DFT results

compound  space group  theory  result  experimental value
AlGdB4  Cmmm  DFT-r2SCAN  calculated band gap Eg 0.00 eV  -
VK3O4  P-1  DFT-r2SCAN  atomic volume 17.8 Å³/atom  VK3O4 (I-42m): volume = 17.82 Å³/atom (diffraction)
BaC2O4·H2O  C2/m  DFT-PBE  enthalpy of formation -1.60 eV per atom  -
ScZrIn2  P4/mmm  DFT-r2SCAN  maximum local magnetic moment 0.43 μ_B; magnetization 0.07 T; magnitude of the spin polarisation P at the Fermi energy 21 %; energy by which FM order is favored over the best competing order 0.0 meV per magnetic atom  -